First-principles data

[DFT-r2SCAN] GdTi4C2O4 (space group Cmc2_1, No. 36), (001) surface plane: surface energy γ = 1.30 J/m2
[DFT-HSE06] Sr5Ta4O15 (strontium tantalum oxide) (space group P-3m1, No. 164): computed band gap = 4.48 eV; vs measured: band gap 4.75 eV (powder)
[DFT-r2SCAN] Y2ZrO5 (yttrium zirconium oxide) (space group Pnma, No. 62): ρ = 6.15 g cm⁻³, energy relative to the most stable decomposition products = 30 meV/atom, atomisation energy per atom = 7.34 eV per atom
[DFT (LDA)] Zr3Co4Si4 (zirconium cobalt silicide) (space group Immm, No. 71): mean atomic volume = 13.4 Å³ per atom
[HSEsol] MgCdSn2P4 (magnesium cadmium tin phosphide) (space group I-4, No. 82): computed E_g^dir = 1.72 eV, computed E_gap with SO coupling = 1.70 eV, ρ = 4.20 g cm⁻³, energy relative to the most stable decomposition products = 6 meV/atom
[r2SCAN+rVV10] Ge (space group C2/m): mean atomic volume = 23.0 Å³ per atom; vs measured: Ge (Fd-3m): volume 22.63 Å³/atom (298 K, diffraction)
[r2SCAN+rVV10] chalcopyrite AgInTe2, interstitial hydrogen (remark: in a cell of 8 atoms): binding energy of a single interstitial H atom = -1.10 eV, volume change on inserting one H atom = -42.9 Å³
[r2SCAN+U] CuSc2Ti5O14 (copper scandium titanium oxide) (space group P-1, No. 2), (01-2) surface plane, on: cation (remark: with the H2O split): adsorption energy E_ads of H2O on a surface metal or metalloid cation = -1.71 eV, adsorption energy difference (CO minus H2O) at a metal or metalloid cation site = 1.12 eV
[DFT-r2SCAN] Ac4Bi2O (actinium bismuth oxide) (space group I4/mmm, No. 139): formation enthalpy = -1.43 eV per atom
[DFT-r2SCAN] LaOsO3 (space group Pnma) (remark: the magnetic order is undecided): total magnetic moment per atom = 0.20 μB per atom
[DFT-r2SCAN] Hf3N4 (hafnium nitride) (space group Pnma, No. 62), neutral nitrogen monovacancy: total magnetic moment change ΔM upon vacancy formation = 0.00 μ_B
[DFT-r2SCAN] YThC2As (space group Cmcm, No. 63): formation enthalpy = -0.79 eV per atom
[DFT-r2SCAN] intermetallic Fe2Co4Pt9Al (space group P4/mmm, No. 123), (114) surface plane: r2SCAN molecular adsorption energy of H2O = -0.68 eV
[DFT-r2SCAN] Ca3Gd9Al13Si7O44N4 (space group C2, No. 5): computed band gap = 3.62 eV
[DFT-HSE06] TlAt (space group Fm-3m, No. 225): formation enthalpy = -0.62 eV per atom
[r2SCAN+rVV10] Si2C2O3F6 (space group P321, No. 150): sliding energy barrier = 0.48 meV/Å^2, sliding barrier ΔE_slide (larger value if there are two inequivalent gaps) = 0.48 meV/Å^2